Computed values

Within r²SCAN, Zn4Al4Mo3O16 (space group #186) is found to have a cell volume per atom of 10 A^3/atom. Ta2V3Ga (space group #166) was studied in r²SCAN, where its cell volume per atom equals 15 A^3/atom. Within r²SCAN, RuAsTe (space group #14) is found to have a cell volume per atom of 20 A^3/atom. Within r²SCAN, TiWOs (space group #99) is found to have a cell volume per atom of 15 A^3/atom. Within r²SCAN, beta-Ag2Te (space group P21/c) is found to have a cell volume per atom of 23 A^3/atom. In the lab, Ag2Te (P21/c) shows a volume of 22.61 Å³/atom (diffraction). ordered Ba0.5Ca0.5Cl4 (space group #2) was studied in r2SCAN+rVV10, where its cell volume per atom equals 28 A^3/atom. Within r2SCAN+rVV10, hexagonal bromide of Millon's base is found to have a cell volume per atom of 27 A^3/atom. Cs2Nb3TcO12 (space group #198) was studied in r²SCAN, where its cell volume per atom equals 16 A^3/atom. Within HSE, NaTl2BiF6 (space group #225) is found to have a cell volume per atom of 19 A^3/atom. AcPdGe2Si (space group #107) was studied in GGA-PBEsol, where its cell volume per atom equals 20 A^3/atom. Within r²SCAN, Cs3ZnAsO (space group #186) is found to have a cell volume per atom of 42 A^3/atom. Na2H(OH) (space group #11) was studied in r2SCAN+rVV10, where its cell volume per atom equals 11 A^3/atom. ScCuBe4 (space group #216) was studied in r²SCAN, where its cell volume per atom equals 11 A^3/atom. Within r2SCAN+rVV10, RbCl4 (space group #141) is found to have a cell volume per atom of 29 A^3/atom. IrInSn (space group #216) was studied in r²SCAN, where its cell volume per atom equals 21 A^3/atom. Within r2SCAN+rVV10, ordered RbI3Br0.5Cl0.5 (space group #2) is found to have a cell volume per atom of 43 A^3/atom. Within r²SCAN, LiMg2InS4 (space group P2/m) is found to have a cell volume per atom of 18 A^3/atom. Within r²SCAN, CaIr2Ge2 (space group #139) is found to have a cell volume per atom of 18 A^3/atom. Within HSE06+D3, HgGa2Se4 (space group C2/m) is found to have a cell volume per atom of 24 A^3/atom. CeNiPb (space group #216) was studied in GGA-PBEsol, where its cell volume per atom equals 22 A^3/atom. Within r2SCAN+rVV10, MgZnSi2O6 (space group Pbca) is found to have a cell volume per atom of 11 A^3/atom. Pb2DyTaO6 (space group #5) was studied in GGA-PBEsol, where its cell volume per atom equals 14 A^3/atom. Within r²SCAN, TlAgS (space group Pnma) is found to have a cell volume per atom of 24 A^3/atom. SiB4S4 (space group #82) was studied in r2SCAN+rVV10, where its cell volume per atom equals 13 A^3/atom.